Simulation summary

With LDA, we obtain for XeF2 (space group I4/mmm) (+1.5% uniaxial strain along [001]) an electron effective mass m* of 1.21 m_e.
Calculations on Al4B3P3As4 (space group #160) (-0.75% [0001] uniaxial strain) with GGA-PBEsol yield an electron effective mass m* of 0.33 m_e.
Calculations on Cs2CdTiO4 (space group I-4) with LDA yield an electron effective mass m* of 0.57 m_e.
With MS0, we obtain for lonsdaleite silicon (under +1.5% shear between [0001] and [1-100]) (remark: doubtful) an electron effective mass m* of 0.29 m_e. In experiments on unstrained Si (Fd-3m), the electron mass is 0.26 mₑ (a conductivity mass).
Calculations on In2Al4P5Sb (space group P3m1) with GGA-PBEsol (remark: doubtful: the gap is so narrow that the bands may be inverted) yield an electron effective mass m* of 0.36 m_e.
With HSE06, we obtain for LiBi2NbO6 (space group #146) an electron effective mass m* of 0.88 m_e.
Calculations on BrI (space group #63) (biaxially strained by -3% in the (001) plane, cell otherwise fixed) with optPBE-vdW (remark: doubtful: it relaxed to a cell whose proportions differ from the given one's by over 8%) yield an electron effective mass m* of 0.77 m_e.
With GGA-PBEsol, we obtain for AgSc4AlSe8 (space group #111) (+1.2% [100] uniaxial strain) (remark: doubtful) an electron effective mass m* of 2.21 m_e.
With mBEEF, we obtain for Cd3HgZnS5 (space group #160) an electron effective mass m* of 0.15 m_e.
With r²SCAN, we obtain for CoRh3P4S4 (space group R3) an electron effective mass m* of 0.65 m_e.
With GGA-PBEsol, we obtain for Li10SiP2Se12 (space group P42mc) (-0.5% uniaxial strain along [100]) an electron effective mass m* of 0.43 m_e.
With LDA, we obtain for C5H8N4O4 (space group #9) (under an applied pressure of 2 GPa) an electron effective mass m* of 3.58 m_e.